Computed values

Crystal  Symmetry  Case  Method  Formation energy [eV/atom]  experimental value
PdNiCs<sub>2</sub>Cl<sub>6</sub>  P4/mmm  -  r2SCAN+U+rVV10  -1.45  -
Mo<sub>2</sub>TiB<sub>6</sub>  R-3m  -  DFT-r2SCAN  -0.67  -
AgCs<sub>2</sub>FrAt<sub>4</sub>  Cm  -  r2SCAN+rVV10  -1.19  -
double perovskite IrLa<sub>2</sub>NaO<sub>6</sub>  -  -  DFT-r2SCAN  -2.53  -
AlTlGeO<sub>4</sub>  P31c  -  DFT-HSE06  -2.04  -
Zn<sub>3</sub>CaNa<sub>2</sub>As<sub>4</sub>  Cm  -  r2SCAN+rVV10  -0.58  -
spinel magnesium thiochromite  -  -  DFT-PBE  -0.93  -
BiRhAs  P2<sub>1</sub>/c  -  DFT-r2SCAN  -0.41  -
RhLi<sub>3</sub>O<sub>3</sub>  P-31c  -  DFT-r2SCAN  -1.63  -
AgCu3TiS4  P-43m  -  DFT-PBE  -0.61  -
copper germanium selenide  Cc  treated as non-magnetic  DFT-r2SCAN  -0.29  Cu2GeSe3 (Cc): formation enthalpy -170 kJ/mol (at 298 K, by electromotive force measurements)
RhLaTe  F-43m  -  DFT-r2SCAN  -1.27  -
Ga<sub>2</sub>Co<sub>2</sub>Ba<sub>4</sub>O<sub>11</sub>  R-3m  -  r2SCAN+U  -2.21  -
cubic cesium silver antimony bromide  -  -  HSEsol  -1.19  -
NaMgBO3  C2/c  -  DFT-PBE  -2.39  -
KMnO2  P-4m2, no. 115  -  DFT-r2SCAN  -1.73  -
NaFeO2  Cc  -  r2SCAN+U  -1.78  Na2Fe2O4 (phase not stated): formation enthalpy -1330.5 kJ/mol (298 K)
Mn<sub>3</sub>Se<sub>4</sub>  Fd-3m  -  DFT-r2SCAN  -0.80  -
TaBiO<sub>3</sub>Se  P2<sub>1</sub>/m  -  DFT-r2SCAN  -2.05  -
CsCl-type OsTi  -  -  DFT-PBE  -0.70  -
KCrO<sub>6</sub>As  P-1  -  r2SCAN+rVV10  -1.67  -
silver bismuth sulfide  Pnma  -  r2SCAN+D4  -0.30  AgBiS2 (phase not stated): formation enthalpy -118.6 kJ/mol (298 K, EMF)
CsCrCl2F  I4/mcm  -  r2SCAN+rVV10  -2.21  -
CrLa<sub>2</sub>BaTe<sub>5</sub>  I4/mcm  -  DFT-PBE  -1.23  -
ilmenite-type potassium metaantimonate  -  -  r2SCANh  -1.77  -
VCrCuO<sub>5</sub>  C2/c  -  r2SCAN+U  -1.96  -
Rb3CuAu2Bi2  C2/m  -  r2SCAN+rVV10  -0.33  -
Hf2Al3C4  P3m1  -  DFT-r2SCAN  -0.58  -
delafossite silver ferrite  R-3m  -  r2SCAN+U  -1.17  -
Ir<sub>4</sub>Os<sub>2</sub>Hf<sub>2</sub>B  I4/mmm  -  DFT-r2SCAN  -0.74  -
MnV2O6  C2  -  r2SCAN+U  -2.25  MnV2O6 (C2/m): formation enthalpy -477.9 kcal/mol, or -2.303 eV/atom (298 K, calorimetry)
Co<sub>2</sub>Mg<sub>5</sub>O<sub>7</sub>  C2/m  -  r2SCAN+U  -2.53  -